AlCl3 (C2/m) by LDA -> computed lowest direct bandgap 4.918 eV
(001)-oriented cristobalite SiO2 surface (P41212), 8.9 Å slab by r²SCAN -> computed lowest direct bandgap 4.351 eV [experiment: bulk SiO2 (P42/mnm): optical gap = 8.75 eV (single crystal, 290 K, optical absorption threshold)]
(11-20)-oriented ordered GaP0.5Sb0.5 surface (P3m1), 4.1 Å slab by GGA-PBE -> computed lowest direct bandgap 1.593 eV
(100)-oriented ordered Hf0.5Ti0.5O2 surface (C2), 7.3 Å slab by HSEsol -> computed lowest direct bandgap 4.692 eV
rock-salt PbSe (Fm-3m), (001) surface, 6.1 Å film by GGA-PBE -> computed lowest direct bandgap 1.203 eV [experiment: bulk PbSe (rocksalt, Fm-3m): smallest direct gap = 0.29 eV (300 K)]
InGaAlAs3 (Imm2) by GGA-PBE -> computed lowest direct bandgap 0.297 eV
Sn2ZrS6 (C2/m), atomically thin sheet, thickness of 2 layers by HSE06@PBE -> computed lowest direct bandgap 2.308 eV
CdMgO2 (R-3m) by HSE03 -> computed lowest direct bandgap 3.184 eV
PbCdSSe (R3m) by GGA-PBEsol -> computed lowest direct bandgap 0.811 eV
(010)-oriented ordered Cd0.6Zn0.4S surface (Cm), 4.0 Å slab by r2SCAN+D3(BJ) -> computed lowest direct bandgap 2.687 eV
corundum-type In2O3 (R-3c) by RPBE -> computed lowest direct bandgap 1.124 eV [experiment: In2O3 (Ia-3): band gap = 2.6 eV]
(110)-oriented WBaO4 surface (I41/amd), 11.3 Å slab by HSE06@PBE -> computed lowest direct bandgap 6.025 eV
(11-20)-oriented ordered LiTa0.5Nb0.5O3 surface (R-3), 7.8 Å slab by HSE06@PBE -> computed lowest direct bandgap 4.614 eV
Sn3SeTe2 (P-3m1), (11-20) surface, 4.5 Å film by GGA-PBE -> computed lowest direct bandgap 1.098 eV
(010)-oriented Al2GaP2As surface (Imm2), 5.9 Å slab by HSE06@PBE -> computed lowest direct bandgap 1.287 eV
ordered In0.8Ga0.2P0.2As0.8 (I-4m2) by HSE -> computed lowest direct bandgap 0.738 eV
(010)-oriented AlGaInP3 surface (Imm2), 7.9 Å slab by PBE+D3(BJ) -> computed lowest direct bandgap 1.596 eV
CeBaO2F2 (R3m) by HSE03 -> computed lowest direct bandgap 3.263 eV
Ga3AlAs4 (P3m1), (11-20) surface, 6.1 Å film by GLLB-SC -> computed lowest direct bandgap 1.833 eV [experiment: Ga0.75Al0.25As (alloy, F-43m): band gap = 1.81 eV (film, 300 K, direct, reflectivity)]
ilmenite NbLiO3 by GGA-PBEsol -> computed lowest direct bandgap 3.955 eV [experiment: NbLiO3 (R3c): smallest direct gap = 4.12 eV (optical absorption)]
sinoite (Si2N2O) by PBE0@PBE -> computed lowest direct bandgap 7.143 eV
In3P2As (Imm2) by LDA -> computed lowest direct bandgap 0.241 eV
(110)-oriented chalcopyrite AlCuSe2 surface (I-42d), 5.9 Å slab by HSE03 -> computed lowest direct bandgap 1.525 eV [experiment: bulk AlCuSe2 (I-42d): band gap = 2.67 eV (direct)]
BiSnSbTe4 (R3m), atomically thin sheet, thickness of 2 layers by optB88-vdW -> computed lowest direct bandgap 0.460 eV
(110)-oriented AlAs surface, 14.2 Å slab by GGA-PBE -> computed lowest direct bandgap 1.417 eV [experiment: bulk AlAs (F-43m): smallest direct gap = 3.0 eV (300 K)]
Si3H (P-3m1) by HSE06@PBE -> computed lowest direct bandgap 2.039 eV
InSc2YN4 (I-4m2) by GGA-PBE -> computed lowest direct bandgap 0.712 eV
Mg3SeTe2 (P63mc), (10-10) surface, 3.9 Å film by HSE06@PBE -> computed lowest direct bandgap 3.404 eV
NaLaTe2 (R-3m), (10-10) surface, 4.0 Å film by HSE06@PBE -> computed lowest direct bandgap 1.904 eV
(11-20)-oriented ordered Cd0.5Hg0.5Se0.5Te0.5 surface (R3m), 8.9 Å slab by HSE06+D3(BJ) -> computed lowest direct bandgap 1.565 eV
fluorite CdF2 (Fm-3m), (110) surface, 15.2 Å film by PBE0@PBE -> computed lowest direct bandgap 5.998 eV [experiment: bulk CdF2 (Fm-3m): smallest direct gap = 8.4 eV]
(111)-oriented SnCs2I6 double perovskite surface, 13.9 Å slab by HSE06@PBE -> computed lowest direct bandgap 1.208 eV